rev-vdW-DF2 predicts that TiGeSi (Cmmm) (on the lattice of WGeSi) has a mean density of states in a window of roughly ±0.2 eV centred on E$_F$ of 0.847 states/eV per atom.
DFT-PBEsol gives TlCdRhCl$_6$ (No. 149) a theoretical E$_g$ of 1.53 eV.
DFT-HSE06 predicts that HfPdNiAl (No. 216) has a mean density of states in a window of roughly ±0.2 eV centred on E$_F$ of 0.504 states/eV per atom and an average v$_F$ of 5.100 10⁵ m/s.
WC predicts that HfTi$_3$P$_2$ (No. 107) (remark: doubtful: it includes the strain energy of another functional's geometry) has a formation energy from the elements of -1.16 eV atom⁻¹.
DFT-HSE06 predicts that HfV$_2$C$_2$ (No. 71) has a Debye characteristic temperature from elastic data of 627.2 K.
r2SCAN+D3(BJ) predicts that NaTaOCl$_4$ (No. 5) (-0.8% biaxial strain in the (100) plane) (remark: without LO-TO splitting) has an ω$_{max}$(Γ) of 497 cm^-1.
DFT (LDA) gives In$_2$BiS (No. 166) a formation energy from the elements of -0.21 eV atom⁻¹.
DFT-PBEsol gives GaBP2 (P3m1) a Debye characteristic temperature from elastic data of 610.4 K.
DFT-r2SCAN predicts that MgZnO$_2$ (No. 12) (at 2.5 GPa) has a distance from Zn to its farthest first-shell neighbor of 2.129 Å and a relative change in volume ΔV/V$_0$ of -1.325 %.
HLE17 gives ScGaN2 (P3m1) (-4.5% uniaxial strain along [1-100]) a theoretical E$_g$ of 2.71 eV.
HSE06+D3(BJ) predicts that Th$_3$S$_3$H$_3$IBr$_2$ (No. 8) has a theoretical E$_g$ of 4.09 eV.
PET-MAD-S 1.6 (machine-learned potential) gives Ba4SeTe3 (Pmmm) a formation energy from the elements of -2.22 eV atom⁻¹.
PET-OMat-S (machine-learned potential) predicts that MoWFe8 (Cmmm) has a polycrystalline transverse sound velocity of 2.771 km/s and a Debye characteristic temperature from elastic data of 399.8 K.
vdW-DF2 gives KGaSnS$_4$ (No. 82) a formation energy from the elements of -0.86 eV atom⁻¹.
r2SCAN+SOC gives BaZnGe$_3$ (No. 107) a V/N of 22.6 Å³ per atom.
DFT-r2SCAN predicts that HfSi$_2$C$_3$ (No. 156) has a harmonic average of the effective mass of holes over crystal directions of 2.204 m0.
DFT-PBEsol gives CaMgAg4 (F-43m) a ρ(300 K) of 11.0 uOhm cm.
DFT-r2SCAN predicts that MgYNO (No. 26) has a V/N of 14.4 Å³ per atom.
DFT (LDA) gives Ni$_5$SiAs (No. 123) a V/N of 11.2 Å³ per atom.
DFT-r2SCAN predicts that TiMoZnAl (No. 47) has a V/N of 15.0 Å³ per atom.
DFT-PBEsol gives KBC (No. 187) a formation energy from the elements of 0.21 eV atom⁻¹.
DFT-r2SCAN gives tetragonal SrC$_2$ (+2.4% biaxial strain in the (110) plane, other dimensions held) an E$_{strain}$ of 9.626 meV/atom and an average in-plane stress (tensile positive) of 3.208 GPa.
DFT (LDA) gives Hf$_3$CN$_2$ (No. 139) (on the lattice of Ti3CN2) a mean density of states in a window of roughly ±0.2 eV centred on E$_F$ of 0.198 states/eV per atom.
DFT (LDA) predicts that RbCl$_2$F (No. 123) has a V/N of 24.4 Å³ per atom.
DFT-PBEsol gives Cd4SnSe3Te2 (R3m) (on the lattice of Pb4SnSe3Te2) (remark: doubtful) a mean density of states in a window of roughly ±0.2 eV centred on E$_F$ of 0.132 states/eV per atom.
DFT (LDA) gives CuAgB$_2$S$_2$Se$_2$ (No. 5) (-1.6% biaxial strain in the (010) plane) a V/N of 15.6 Å³ per atom.
DFT-r2SCAN gives Y3CoNi2 (P4/mmm) a net magnetization of 0.19 μB per atom.
DFT-r2SCAN predicts that ZnAu$_2$Al (No. 194) (on the lattice of MgAu2Al) has a mean density of states in a window of roughly ±0.2 eV centred on E$_F$ of 0.191 states/eV per atom.
MACE-MPA-0 (machine-learned potential) predicts that BaPdN (No. 131) has a c$_{44}$ of 22.53 GPa, a Poisson's ratio ν$_H$ in the Hill approximation of 0.309, a longitudinal sound speed in the polycrystalline material of 3.846 km/s, a polycrystalline transverse sound velocity of 2.022 km/s and a Debye characteristic temperature from elastic data of 241.3 K.
DFT-r2SCAN predicts that NiGe (No. 129) (-4.5% biaxial strain in the (110) plane) has a V/N of 12.2 Å³ per atom. As measured, unstrained NiGe (Pnma) has a volume of 13.40 Å³/atom (diffraction).
AFQMC gives RbNa$_2$H$_3$ (No. 71) an atomisation energy per atom of 1.958 eV atom⁻¹.
DFT-PBEsol gives Ti2Pt2InSb (I-42d) a lowest optical phonon frequency at Γ (imaginary shown as negative) of 82.81 cm^-1.